- orthorhombic Ag3PSe4 (Pmn21, no. 31): r2SCAN G 12.6 GPa, Young's modulus E 34.2 GPa, Poisson's ratio (μ) 0.36, ρ_calc 5.71 g/cc, bulk modulus (K) 40.6 GPa, universal anisotropy 0.43
- tetragonal CuPt6Sc (P4/mmm, no. 123): r2SCAN G 85.4 GPa, Young's modulus E 228 GPa, Poisson's ratio (μ) 0.33, ρ_calc 17.6 g/cc, bulk modulus (K) 229 GPa, universal anisotropy 0.38
- triclinic ZrMg4N4 (P-1, no. 2): r2SCAN G 56.8 GPa, Young's modulus E 146 GPa, Poisson's ratio (μ) 0.29, ρ_calc 3.53 g/cc, bulk modulus (K) 113 GPa, universal anisotropy 1.7
- orthorhombic SnAl2Sr3Ge (Imm2, no. 44): r2SCAN G 30.3 GPa, Young's modulus E 73.1 GPa, Poisson's ratio (μ) 0.21, ρ_calc 4.00 g/cc, bulk modulus (K) 41.0 GPa, universal anisotropy 0.17
- tetragonal AuCo2Zr3 (P4/mmm, no. 123): r2SCAN G 50.5 GPa, Young's modulus E 135 GPa, Poisson's ratio (μ) 0.34, ρ_calc 9.22 g/cc, bulk modulus (K) 136 GPa, universal anisotropy 0.07
- rhombohedral Ir2Ba3O9 (R-3c, no. 167): r2SCAN G 32.0 GPa, Young's modulus E 84.7 GPa, Poisson's ratio (μ) 0.32, ρ_calc 7.65 g/cc, bulk modulus (K) 77.3 GPa, universal anisotropy 1.2
- tetragonal NiSrGe3 (I4mm, no. 107): r2SCAN G 45.4 GPa, Young's modulus E 115 GPa, Poisson's ratio (μ) 0.27, ρ_calc 6.37 g/cc, bulk modulus (K) 83.4 GPa, universal anisotropy 0.07
- Sc3Au3Sb4 (I-43d): r2SCAN G 35.1 GPa, Young's modulus E 93.1 GPa, Poisson's ratio (μ) 0.33, ρ_calc 9.01 g/cc, bulk modulus (K) 90.1 GPa, universal anisotropy 0.06
- Ba2Zn4InSi3 (P-4m2): r2SCAN G 37.7 GPa, Young's modulus E 93.9 GPa, Poisson's ratio (μ) 0.25, ρ_calc 5.65 g/cc, bulk modulus (K) 61.4 GPa, universal anisotropy 0.11
- orthorhombic Al2Sr5As6 (Pbam, no. 55): r2SCAN+rVV10 G 35.3 GPa, Young's modulus E 85.7 GPa, Poisson's ratio (μ) 0.21, ρ_calc 4.47 g/cc, bulk modulus (K) 49.9 GPa, universal anisotropy 0.09
- Fe2O3 (Ia-3): r2SCAN+U G 83.2 GPa, Young's modulus E 219 GPa, Poisson's ratio (μ) 0.32, ρ_calc 5.07 g/cc, bulk modulus (K) 202 GPa, universal anisotropy 0.00 [observed: Fe2O3 (R-3c): shear modulus 91 GPa, Young's modulus 228 GPa (298 K), Poisson's ratio 0.311 (298 K); Fe2O3 (haematite, R-3c): density 5.2 g/cm³; Fe2O3 (hematite, R-3c): bulk modulus 199 GPa (isothermal, pressure derivative assumed 4, powder XRD)]
- hexagonal Zn4Mg6Sr (P-6m2, no. 187): r2SCAN G 28.8 GPa, Young's modulus E 71.2 GPa, Poisson's ratio (μ) 0.24, ρ_calc 3.53 g/cc, bulk modulus (K) 45.2 GPa, universal anisotropy 0.21